Computed values

We ran r²SCAN+D4 on Na substituting for Li in KLiSO4 in P31c (1 in 6) and found that its calculated largest energy gap near the Fermi level is 6.008 eV and its calculated highest occupied to lowest unoccupied eigenvalue gap is 6.008 eV.

Experiment gives WSe2 (P-6m2) an optical gap of 1.46 eV (film, 3 layers, photoluminescence). When Mo_W (site 1 of 3) in WSe₂ (tungsten diselenide) in P-6m2, #187 (substituted fraction x = 1/12) is calculated with DD-PBE0, the calculated largest energy gap near the Fermi level is 1.465 eV and the calculated highest occupied to lowest unoccupied eigenvalue gap is 1.465 eV.

As measured, undoped Sc2O3 (cubic, Ia-3) has a band gap of 6.0 eV. When vanadium incorporated on the scandium sublattice (site 3 of 3) in B-type scandia in C2/m, #12 (substituted fraction x = 1/12) is calculated with LAK, the calculated largest energy gap near the Fermi level is 1.837 eV and the calculated highest occupied to lowest unoccupied eigenvalue gap is 1.252 eV.

When Sn_Sb in Ca₃LiSbO₆ in R-3c, #167 (substituted fraction x = 1/4) is calculated with DD-RSH-CAM, the calculated largest energy gap near the Fermi level is 5.469 eV, the calculated highest occupied to lowest unoccupied eigenvalue gap is 1.504 eV, the M_tot per cell is 1 μB and the largest atomic spin magnetic moment is 0.184 μB.

We ran HSE06+D3(BJ) on Sn₄TiSe₁₀ in P-3m1, #164 and found that its calculated largest energy gap near the Fermi level is 0.800 eV and its calculated highest occupied to lowest unoccupied eigenvalue gap is 0.800 eV.

When Gd₁₂AsO₁₇ in P31m, #157 is calculated with HSE12s, the calculated largest energy gap near the Fermi level is 2.186 eV, the calculated highest occupied to lowest unoccupied eigenvalue gap is 1.065 eV and the largest atomic spin magnetic moment is 6.986 μB.

As measured, undoped CdP2 (phase not stated) has a band gap of 2.02 eV. We ran evGW0@r²SCAN on Fe_P (site 1 of 2) in orthorhombic cadmium diphosphide (substituted fraction x = 1/16) and found that its calculated largest energy gap near the Fermi level is 1.353 eV and its calculated highest occupied to lowest unoccupied eigenvalue gap is 1.353 eV.

When In_Zr in PtSn₂Zr₂S₁₀ in P-3m1, #164 (substituted fraction x = 1/6) is calculated with rVV10 (remark: doubtful), the calculated largest energy gap near the Fermi level is 0.285 eV.